With PET-OMAD-S+D3(BJ) (machine-learned potential), we obtain for Al2InAs2Sb (I-4m2, tetragonal) a bulk elastic modulus of 61 GPa.
With PBEsol, we obtain for α-Sc a bulk elastic modulus of 57 GPa. As measured, it has a bulk modulus of 56.6 GPa (α, close-packed hexagonal, 300 K).
Calculations on WSi3C4 (P3m1, trigonal) with PBEsol yield a bulk elastic modulus of 230 GPa.
With PBEsol, we obtain for B2 AuSc a bulk elastic modulus of 117 GPa.
With PBEsol, we obtain for the vanadium niobium carbide VNbC2 (P-6m2, hexagonal) a bulk elastic modulus of 250 GPa.
With PET-OMAD-S (machine-learned potential), we obtain for B2AlN3 (P3m1) a bulk elastic modulus of 282 GPa.
With PET-OMat-S (machine-learned potential), we obtain for Zr2HfCN2 (P-3m1, trigonal) a bulk elastic modulus of 229 GPa.
Calculations on Hg4Te3Se (P-43m) with Stillinger-Weber (force field) yield a bulk elastic modulus of 44 GPa.
Calculations on wurtzite InN (P63mc) (+3.6% uniaxial strain along [11-20]) with PBEsol yield a bulk elastic modulus of 127 GPa. In the lab, unstrained InN (P63mc) shows a bulk modulus of 125.5 GPa (powder, x-ray diffraction in a diamond-anvil cell).
With GFN1-xTB (tight binding), we obtain for Ga2PAs (R-3m) (on the lattice of Al2PAs) a bulk elastic modulus of 124 GPa.
Calculations on the scandium aluminum nitride ScAlN2 (R-3m, rhombohedral) with PET-OMAD-S (machine-learned potential) yield a bulk elastic modulus of 226 GPa.
Calculations on auricupride (Cu3Au) with PBEsol yield a bulk elastic modulus of 170 GPa. In experiments on Cu3Au (Pm-3m), the bulk modulus is 152 GPa.
With MACE-MPA-0 (machine-learned potential), we obtain for the vanadium tantalum boride VTaB2 (P-6m2, hexagonal) a bulk elastic modulus of 167 GPa.
With SevenNet-0 (machine-learned potential), we obtain for VZrTiN3 (I4mm) a bulk elastic modulus of 252 GPa.
With PBEsol, we obtain for HgTe (F-43m) a bulk elastic modulus of 43 GPa. Experimentally, HgTe (F-43m) has a bulk modulus of 42.2 GPa (quoted from Landolt-Börnstein).
With PBEsol, we obtain for the cadmium zinc oxide CdZnO2 (P-4m2, tetragonal) a bulk elastic modulus of 123 GPa.
With LDA, we obtain for CuScO2 (R-3m) (on the lattice of CuGaO2) a bulk elastic modulus of 243 GPa.
With PBEsol, we obtain for half-Heusler InLiGe a bulk elastic modulus of 48 GPa.
Calculations on antifluorite K2O with PET-OMAD-S (machine-learned potential) yield a bulk elastic modulus of 31 GPa.
Calculations on the tantalum niobium carbide Ta3NbC4 (Pm-3m, cubic) with PBEsol yield a bulk elastic modulus of 340 GPa.
With PBEsol, we obtain for L12 ScPt3 (Pm-3m) a bulk elastic modulus of 228 GPa.
Calculations on α-Hf (at p = 1.5 GPa) with PBEsol yield a bulk elastic modulus of 120 GPa. Experiment gives Hf (P63/mmc) at ambient pressure a bulk modulus of 108 GPa (298 K).
Calculations on MgAgSn (F-43m) with PET-OMAD-S (machine-learned potential) yield a bulk elastic modulus of 60 GPa.
With LDA, we obtain for GaInPAs (R3m, rhombohedral) a bulk elastic modulus of 74 GPa.